Simulation summary

- CsSb₂ (Fd3̄m): PET-OMAD-S (machine-learned potential) ΔE_f -0.3 eV atom⁻¹
- Gd₅Co₂In₄ (Pbam): PBE+U cell parameter a 8.063 Å, b 18.22 Å, c-axis length 3.628 Å
- FePtPdNi (Pmmm), uniaxial [001] strain of +1%: GGA-PBE V/N 14 Å³/atom
- stannic selenide (I4̄2d), lattice parameters set to GeSe₂ values: GGA-PBEsol theoretical minimum direct band gap 1.013 eV; vs expt.: unstrained SnSe2 (P-3m1): smallest direct gap = 1.62 eV (optical measurement)